DFT results

Ti, (001) film, about 12 Å thick, with Fe for the outermost Ti | PBEsol | vacuum work function 4.20 eV
tetragonal Ba122, (101)-oriented surface, 7.5 Å thick layer | PBEsol (remark: doubtful: a missing or small moment may come from starting with too little spin, or none) | vacuum work function 3.17 eV [observed: BaFe2As2 (122-type iron arsenide, I4/mmm): work function = 1.8 eV ((001) face, photoemission spectroscopy)]